First-principles data

Task: estimate the PBEsol result for CdZnIn4O8 in F-43m (remark: doubtful).
Answer: mh* (harmonic average over directions) 3.640 mₑ

Q: What does RPBE give for SnAuCe in P6_3mc, No. 186 (uniaxially strained by -1% along [0001])?
A: The near-Fermi-level density of states (DOS, window half-width ≈ 0.2 eV) is 2.329 states/eV per atom, the spin polarisation in the vicinity of the Fermi level is 94.98 % and the largest on-site spin moment is 0.770 μB.

Q: What does WC give for SnCs2I6 in Fm-3m, No. 225 (under biaxial strain of -2% in the (001) plane)?
A: The theoretical bandgap is 0.0 eV.

When unstrained SiO2 (β-quartz, P6222) is measured, a = 4.999, c = 5.459 Å and the density is 2.53 g/cm³.
Q: What does PBE give for high quartz (SiO2) (under biaxial strain of +4.5% in the (0001) plane)?
A: The lattice constant a is 5.337 Å, the cell length c is 5.276 Å, the theoretical density is 2.300 g cm⁻³, the average nearest-neighbour interatomic distance is 1.637 Å, the shortest O nearest-neighbour distance is 1.637 Å and the d_max from O to its first coordination shell is 1.637 Å.

Q: What does PBE give for CoMnLi2P2 in P-4m2, No. 115?
A: The near-Fermi-level density of states (DOS, window half-width ≈ 0.2 eV) is 0.544 states/eV per atom.

Q: What does PBE give for PtHfSi2 in Pmn2_1, No. 31 (under biaxial strain of +1.5% in the (100) plane)?
A: The theoretical bandgap is 0.0 eV.

Q: What does PBEsol give for Al4CuRh in P4/mmm, No. 123 (P = 2.5 GPa)?
A: The average volume per atom is 16 Å3/atom.

Task: estimate the PBEsol result for Cu2Cs2Br5I in Fmm2, No. 42 (remark: doubtful: the gap is so narrow that the bands may be crossed or inverted).
Answer: theoretical minimum vertical band gap 0.178 eV

Q: What does PBE give for Zn7S4Se3 in R3m, No. 160 (ordering with R3m symmetry, 29% of pairs unlike) (remark: doubtful: it includes the strain energy of another functional's geometry)?
A: The heat of formation is -0.7 eV per atom.

Task: estimate the PBEsol result for defect chalcopyrite HgGa2Se4 in I-4 (-0.75% uniaxial strain along [001]).
Answer: lowest zone-centre optic mode frequency (negative when imaginary) 49.53 cm-1

Task: estimate the PBEsol result for Hf2SnCaO6 in P4/mmm, No. 123 (P = 2 GPa).
Answer: lattice constant a 4.080 Å, cell length c 8.169 Å, theoretical density 7.470 g cm⁻³, average nearest-neighbour interatomic distance 2.202 Å and mean distance d_avg of the 12 nearest atoms from the Ca site 2.851 Å

Task: estimate the revPBE result for rock-salt VC in Fm-3m.
Answer: incompressibility 297 GPa

Q: What does EAM (force field) give for AuW in Pm-3m, No. 221 (remark: without LO-TO splitting)?
A: The highest optical phonon frequency at Γ is 140 cm-1.

Experiment gives unstrained BiSbSe2Te (R3m) a = 4.16, c = 29.41 Å (powder XRD of crushed crystals).
Q: What does PBE+D3(BJ) give for BiSbSe2Te in R3m, No. 160 (uniaxially strained by +2% along [1-100])?
A: The cell length c is 28.57 Å, the theoretical density is 7.058 g cm⁻³, the average nearest-neighbour interatomic distance is 2.941 Å, the shortest Sb nearest-neighbour distance is 2.832 Å, the d_max from Sb to its first coordination shell is 2.989 Å and the average transverse strain is -0.653 %.

Q: What does LDA give for Li2SeO in P6_3mc, No. 186?
A: The near-Fermi-level density of states (DOS, window half-width ≈ 0.2 eV) is 0.236 states/eV per atom.

Q: What does PBEsol give for NbTaSi2 in R-3m, No. 166?
A: The average volume per atom is 17 Å3/atom.